Compound & Symmetry & System & Functional & Remark & Result & expt. \\
\hline
zinc-blende CdS & F-43m & -3.6% biaxial strain in the (001) plane & DFT-PBEsol & - & bulk modulus B 67 GPa & unstrained CdS (P63mc): bulk modulus 60.7 GPa \\
Pb4Te3S & Pm-3m & - & DFT (LDA) & - & calculated bandgap energy 0.00 eV & - \\
antiperovskite Sr3NSb & Pm-3m & +0.8% (111) biaxial strain & PET-OMAD-S+D3(BJ) (machine-learned potential) & - & average volume per atom 26.1 Å³/atom & - \\
InAlP2 & P3m1 & - & DFT-PBEsol & - & average volume per atom 22.8 Å³/atom & - \\
W7Mo & Pm-3 & - & DFT-PBEsol & - & calculated bandgap energy 0.00 eV & - \\
BaAlGeH & P3m1 & at 2 GPa & DFT-PBEsol & - & lattice parameter a 4.298 Å; lattice parameter c 4.985 Å; theoretical density 4.956 g/cm3; average nearest-neighbour interatomic distance 2.133 Å; shortest bond length from Al to its first coordination sphere 1.735 Å; maximum distance from Al to its first-shell neighbors 1.735 Å & BaAlGeH (P3m1) at ambient pressure: a = 4.344 Å (295 K, powder X-ray diffraction) \\
hcp Mg & - & pressure: 2 GPa & DFT-PBEsol & - & average volume per atom 21.4 Å³/atom & Mg (P63/mmc) at ambient pressure: volume 23.79 Å³/atom (diffraction) \\
NbTa2 & P-3m1 & - & DFT-PBEsol & without LO-TO splitting & top zone-centre optical mode 171 cm⁻¹ & - \\